How well do first-principles methods describe pyrite-type RhSe2 (Pa-3)?

Superconducting temperature. Experiment gives 6 K (C2). Calculations give 10.6 K with anisotropic Eliashberg theory in PBEsol and 9.6 K with isotropic Eliashberg theory in PBEsol.

Density. Experiment gives 8.03 g/cm³ (pyrite, powder, experimental density) and 8.012 g/cm³ (pyrite, powder, X-ray density). Calculations give 7.95 g/cm³ with r2SCAN+D3, 8.058 g/cm³ with GGA-PBEsol, 7.7 g/cm³ with GGA-PBE, 7.92 g/cm³ with r2SCAN+rVV10, 7.921 g/cm³ with PBE+D3(BJ) and 7.83 g/cm³ with r2SCAN meta-GGA.

Volume. In the lab it is 17.84 Å³/atom (diffraction). Calculations give 18.13 Å³/atom with PBE0, 17.92 Å³/atom with GGA-PBEsol, 18.16 Å³/atom with r2SCAN+D3, 17.54 Å³/atom with DFT-LDA, 18.25 Å³/atom with HSE06 hybrid DFT, 18.45 Å³/atom with r2SCAN meta-GGA, 18.09 Å³/atom with OFR2, 17.88 Å³/atom with PET-OMAD-S (machine-learned potential), 19.3 Å³/atom with BEEF-vdW, 17.49 Å³/atom with HSEsol, 18.96 Å³/atom with optB88-vdW, 18.23 Å³/atom with SCAN, 18.75 Å³/atom with GGA-PBE and 18.52 Å³/atom with rev-vdW-DF2.

Lattice constant a. Experiment gives 5.982 Å (diffraction). Calculations give 5.984 Å with AM05, 6.09 Å with r2SCAN-L, 6.083 Å with GGA-PBE, 6.193 Å with LAK, 5.991 Å with GGA-PBEsol, 6.026 Å with SCAN, 5.98 Å with revPBE+D3, 6.014 Å with PBE0, 6.027 Å with HSE06 hybrid DFT, 6.049 Å with r2SCAN meta-GGA, 6.049 Å with vdW-DF3-opt2, 5.948 Å with DFT-LDA, 6.057 Å with rev-vdW-DF2 and 6.025 Å with r2SCAN+rVV10.